Calculated properties

We ran r²SCAN and r²SCAN+rVV10 on orthorhombic SnSO₄ [Pnma] and found that its electronic contribution to the dielectric constant is 3.40, its ε_ion is 11.5, its refractive index is 1.84, its Δn is 0.069, its R (below Eg) is 0.088 and its electronic part of the polarisability (αel) is 8.78 Å³ per formula unit. When orthorhombic CuGeO3 [Pmma] is calculated with PBEsol+U, the electronic contribution to the dielectric constant is 4.12, the ε_ion is 3.55, the refractive index is 2.03, the Δn is 0.246, the R (below Eg) is 0.116 and the electronic part of the polarisability (αel) is 7.35 Å³ per formula unit. As measured, it has an electronic permittivity of 3.5 (along x, axis labelled x in source). We ran r²SCAN and r²SCAN+rVV10 on trigonal ThCs₂Cl₆ [P-3m1] and found that its electronic contribution to the dielectric constant is 2.83, its ε_ion is 3.86, its refractive index is 1.68, its Δn is 0.023, its R (below Eg) is 0.065 and its electronic part of the polarisability (αel) is 26.6 Å³ per formula unit. When rhombohedral DyLiSe₂ [R-3m] is calculated with HSE06, the electronic contribution to the dielectric constant is 5.98, the refractive index is 2.44, the Δn is 0.203, the R (below Eg) is 0.176 and the electronic part of the polarisability (αel) is 13.8 Å³ per formula unit. We ran HSE06 on Ba2YInTe5 [Cmc21] and found that its electronic contribution to the dielectric constant is 7.28, its refractive index is 2.70, its Δn is 0.146, its R (below Eg) is 0.211 and its electronic part of the polarisability (αel) is 52.7 Å³ per formula unit. When cubic AlTlO₂ [Fd-3m] is calculated with HSE06, the electronic contribution to the dielectric constant is 4.52, the refractive index is 2.13, the Δn is 0.000, the R (below Eg) is 0.130 and the electronic part of the polarisability (αel) is 8.24 Å³ per formula unit. We ran r2SCAN on alpha-AlAsO₄ and found that its electronic contribution to the dielectric constant is 2.56, its ε_ion is 2.37, its refractive index is 1.60, its Δn is 0.014, its R (below Eg) is 0.053 and its electronic part of the polarisability (αel) is 6.75 Å³ per formula unit. As measured, it has a refractive index of 1.596 (trigonal, at 589.6 nm). When orthorhombic CrFeMg₁₄O₁₆ [Pmmm] is calculated with HSE06, the electronic contribution to the dielectric constant is 3.21, the refractive index is 1.79, the Δn is 0.011, the R (below Eg) is 0.081 and the electronic part of the polarisability (αel) is 30.7 Å³ per formula unit. We ran HSE06 on triclinic AgBaF₅ [P-1] and found that its electronic contribution to the dielectric constant is 2.70, its refractive index is 1.64, its Δn is 0.238, its R (below Eg) is 0.059 and its electronic part of the polarisability (αel) is 9.22 Å³ per formula unit. When trigonal Cr₂NaK₃O₈ [P-3m1] is calculated with r2SCAN, the electronic contribution to the dielectric constant is 2.71, the ε_ion is 5.85, the refractive index is 1.65, the Δn is 0.014, the R (below Eg) is 0.060 and the electronic part of the polarisability (αel) is 19.0 Å³ per formula unit. When it is measured, the refractive index is 1.7278 (hexagonal, at 589 nm, in the basal plane). When cubic Rh₂MnS₄ [Fd-3m] is calculated with r²SCAN and HSE06, the electronic contribution to the dielectric constant is 9.84, the ε_ion is 0.97, the refractive index is 3.14, the Δn is 0.000, the R (below Eg) is 0.267 and the electronic part of the polarisability (αel) is 22.4 Å³ per formula unit. We ran r2SCAN on LaTaO4 [Pbca] (remark: has imaginary modes) and found that its electronic contribution to the dielectric constant is 4.68, its refractive index is 2.16, its Δn is 0.074, its R (below Eg) is 0.135, its electronic part of the polarisability (αel) is 10.9 Å³ per formula unit and its highest polar longitudinal optical phonon frequency is 914 1/cm. Experiment gives LaTaO4 (monoclinic P21/c) an electronic permittivity of 4.63 (ceramic, 300 K, infrared reflectivity fit). When monoclinic MgCrO₅P [C2/c] is calculated with r²SCAN+U and HSE06 (remark: has imaginary modes), the electronic contribution to the dielectric constant is 3.18, the refractive index is 1.78, the Δn is 0.151, the R (below Eg) is 0.079, the electronic part of the polarisability (αel) is 8.97 Å³ per formula unit and the highest polar longitudinal optical phonon frequency is 1149 1/cm. When ZnInGaSeS3 [P1] is calculated with r2SCAN, the electronic contribution to the dielectric constant is 5.73, the ε_ion is 3.38, the refractive index is 2.39, the Δn is 0.030, the R (below Eg) is 0.169 and the electronic part of the polarisability (αel) is 24.1 Å³ per formula unit. We ran r2SCAN on orthorhombic CaBaSi [Pnma] and found that its electronic contribution to the dielectric constant is 14.1, its ε_ion is 15.9, its refractive index is 3.75, its Δn is 0.182, its R (below Eg) is 0.335 and its electronic part of the polarisability (αel) is 19.3 Å³ per formula unit. When orthorhombic TaCu₂RbTe₄ [Ama2] is calculated with HSE06, the electronic contribution to the dielectric constant is 6.43, the refractive index is 2.54, the Δn is 0.192, the R (below Eg) is 0.189 and the electronic part of the polarisability (αel) is 38.0 Å³ per formula unit.